DFT results

When In$_{2}$Cu$_{2}$Rh$_{4}$BC [I4/mmm, tetragonal] is calculated with r2SCAN+SOC, the density of states within about 0.2 eV of the Fermi energy is 0.310 states/eV per atom.
When germanium-III is calculated with DFT (r2SCAN), the onset of the high-absorption region (α ≥ 10/μm) is 1.395 eV, the reflectivity R(λ = 589 nm) is 59.06 %, the refractive index n (λ = 589 nm) is 6.145, the absorption index k at 589 nm is 2.999, the refractive index n (λ = 193 nm) is 0.921 and the absorption index k at 193 nm is 2.490. Experimentally, Ge (Fd-3m) has a refractive index of 4 (rounded).
We ran DFT (r2SCAN) on ReV$_{4}$ [I4/m, tetragonal] and found that its average volume per atom is 13.5 Å^3/atom.
We ran rev-vdW-DF2 on Sn$_{3}$Hf$_{2}$Se$_{10}$ [P$\bar{3}$m1, trigonal] and found that its formation energy is -0.74 eV atom⁻¹.
We ran r2SCAN+D3(BJ) on BiGaSe$_{2}$Te [P3m1, trigonal] (biaxial ε$_{∥}$ = -0.8%, (0001) plane) and found that its density of states within about 0.2 eV of the Fermi energy is 0.053 states/eV per atom, its E(ε) − E(0) is 1.144 meV atom⁻¹ and its ⟨σ$_{∥}$⟩ (tension positive) is -0.819 GPa.
When Sn$_{3}$SrBa$_{2}$O$_{9}$ [Cmmm, orthorhombic] is calculated with vdW-DF-C09, the average volume per atom is 14.2 Å^3/atom.
When CoBaF$_{6}$ [R$\bar{3}$m, rhombohedral] is calculated with LDA+U, the calculated band gap E$_{g}$ is 0.93 eV.
When GaY [Cmcm, orthorhombic] is calculated with DFT (PBEsol), the average volume per atom is 23.2 Å^3/atom. In the lab, it shows a volume of 23.79 Å³/atom (diffraction).
When Li$_{3}$NiBa$_{2}$Si$_{2}$ [P3m1, trigonal] is calculated with DFT (PBEsol), the formation energy is -0.27 eV atom⁻¹.
We ran EAM (force field) on Al$_{3}$Ag$_{3}$Cu [R3m, rhombohedral] and found that its incompressibility is 106 GPa.
We ran Stillinger-Weber (force field) on Zn4Cd6SeSTe8 [P1] and found that its average volume per atom is 30.0 Å^3/atom.
When Ni$_{4}$LaSb$_{2}$ [R$\bar{3}$m, rhombohedral] is calculated with hybrid DFT (HSE06), the formation energy is -0.49 eV atom⁻¹.
When Ga$_{2}$Pd$_{4}$Mg$_{3}$ [P$\bar{3}$m1, trigonal] (biaxial ε$_{∥}$ = -2.4%, (0001) plane) is calculated with DFT (r2SCAN), the lattice parameter along the a axis is 4.271 Å, the c lattice constant is 8.528 Å, the calculated density is 7.864 g/cm³, the mean nearest-neighbour distance is 2.616 Å, the smallest first-neighbour distance of magnesium is 2.614 Å and the maximum distance from Mg to its first-shell neighbors is 3.260 Å.
We ran optB88-vdW on AlWO$_{4}$ [Cmmm, orthorhombic] and found that its density of states within about 0.2 eV of the Fermi energy is 0.197 states/eV per atom.
We ran DFT (PBEsol) on WMoO$_{6}$ [P4mm, tetragonal] (biaxial ε$_{∥}$ = -3%, (001) plane) and found that its average volume per atom is 13.7 Å^3/atom.
When NiPt$_{4}$RuSi$_{4}$ [Amm2, orthorhombic] (uniaxial strain ε = +1% along [100]) is calculated with PET-OMat-S (machine-learned potential), the E(ε) − E(0) is 0.939 meV atom⁻¹ and the axial stress under uniaxial loading (tensile positive) is 2.056 GPa.
When Al$_{2}$Ag$_{5}$ [I4/mmm, tetragonal] (under an applied pressure of 5 GPa) is calculated with DFT (r2SCAN), the average volume per atom is 15.8 Å^3/atom.
When IrSnSe4 [P2/m] (on the lattice of IrSnS4) is calculated with MS0, the density of states within about 0.2 eV of the Fermi energy is 0.304 states/eV per atom.
When Zr$_{2}$NbCr$_{3}$N$_{6}$ [P3m1, trigonal] (using the Cr$_{3}$NbTi$_{2}$N$_{6}$ cell parameters) is calculated with hybrid DFT (HSE06), the calculated band gap E$_{g}$ is 0.00 eV.
We ran PET-OMAD-S (machine-learned potential) on NbTi$_{3}$C$_{2}$N$_{2}$ [R$\bar{3}$m, rhombohedral] and found that its elastic tensor component C$_{44}$ is 189.6 GPa, its Poisson's ratio ν$_{H}$ in the Hill approximation is 0.235, its longitudinal acoustic velocity (polycrystalline average) is 8.884 km s⁻¹, its transverse wave speed c$_{T}$ in a polycrystalline solid is 5.229 km s⁻¹ and its Debye temperature (elastic) is 804.1 K.
When Dy2O3 [P-3m1] (on the lattice of Pm2O3) is calculated with hybrid DFT (HSE06) (remark: doubtful), the calculated band gap E$_{g}$ is 5.00 eV. As measured, unstrained Dy2O3 (Ia-3) has a band gap of 4.9 eV (optical edge).
When MgSrCaFeO6 [F-43m] is calculated with DFT (PBEsol), the calculated band gap E$_{g}$ is 0.00 eV.
When C$_{6}$H$_{6}$Cl$_{2}$N$_{2}$O [P$\bar{1}$, triclinic] is calculated with rVV10, the m$_{h}$* (harmonic average over directions) is 3.048 mₑ, the G$_{H}$ is 5.64 GPa, the isotropic Young's modulus in the Voigt–Reuss–Hill (VRH) scheme is 15.18 GPa and the Poisson's ratio ν$_{H}$ in the Hill approximation is 0.346.
When Mg5Y [P6/mmm] is calculated with MACE-MPA-0 (machine-learned potential), the formation energy is 0.02 eV atom⁻¹.